compound & space group & system & theory & remark & result & experiment \\
\hline
Co12 Ta2 W1 & I4/m & - & PET-OMat-S (machine-learned potential) & - & modulus of rigidity (Hill average) 93.70 GPa; Young's modulus (Voigt–Reuss–Hill average) 242.6 GPa; stiffness matrix element C11 299.1 GPa; stiffness matrix element C12 124.1 GPa; stiffness matrix element C13 163.1 GPa; stiffness matrix element C33 270.0 GPa & - \\
Al1 In2 & Fddd & neutral interstitial Al, 36-atom cell & DFT-LDA & - & electronic DOS in a window of about ±0.4 eV centered on the Fermi energy 0.430 states/eV per atom & - \\
Pt8 V1 & I4/mmm & - & AM05 & - & electronic DOS in a window of about ±0.4 eV centered on the Fermi energy 1.049 states/eV per atom & - \\
HfAu4Ga & - & (100) film, about 7 Å thick ({110} on the underlying tetragonal axes), with Ni for the outermost Au & DFT-LDA & doubtful & electronic DOS in a window of about ±0.2 eV centered on the Fermi energy 0.691 states/eV per atom & - \\
Ag4 Cd2 Ge2 S1 Se1 Te6 & Pm & - & HSE06 hybrid DFT & - & calculated E_gap 0.46 eV & - \\
K3 O8 Sc1 V2 & P-3m1 & neutral O vacancy (2-fold site), 42-atom cell, from the pure elements & r2SCAN meta-GGA & - & defect formation energy 5.29 eV & - \\
Au4 V1 & Fmmm & - & r2SCAN+D3(BJ)-ATM & - & electronic DOS in a window of about ±0.4 eV centered on the Fermi energy 0.463 states/eV per atom; maximum spin magnetic moment on a single atom 2.076 μ_B & Au4 V1 (I4/m): ordered moment = 1 μB (for V, pulsed-field magnetization) \\
Ba2 Ir1 O6 & Fm-3m & neutral interstitial Ba, 72-atom cell & r2SCAN+SOC & - & electronic DOS in a window of about ±0.4 eV centered on the Fermi energy 0.530 states/eV per atom & - \\
B1 Mg2 Pd2 Pt4 & - & thin film exposing the (101) face, about 9 Å thick ({111} on the underlying cubic axes), with Ag for the outermost Mg & DFT (PBEsol) & - & average distance from each atom to its closest neighbor 2.230 Å; thickness t measured between outermost atomic centres 7.120 Å; substituent–host NN distance in the slab 2.815 Å & - \\
Co2 La1 Lu3 Sn5 & Cm & - & HSE06 hybrid DFT & - & ΔHf -0.50 eV/atom & - \\
Ga3 Rh4 Sc1(10-10) surface & R-3m & 5.0 Å film & r2SCAN meta-GGA & - & surface energy 1.90 J/m^2 & - \\
BaV3O8 & R-3 & - & PBEsol+DMFT & - & largest lasting magnetic moment of any d shell in the paramagnetic regime 0.939 μ_B; largest instantaneous d-electron local moment 1.531 μ_B & - \\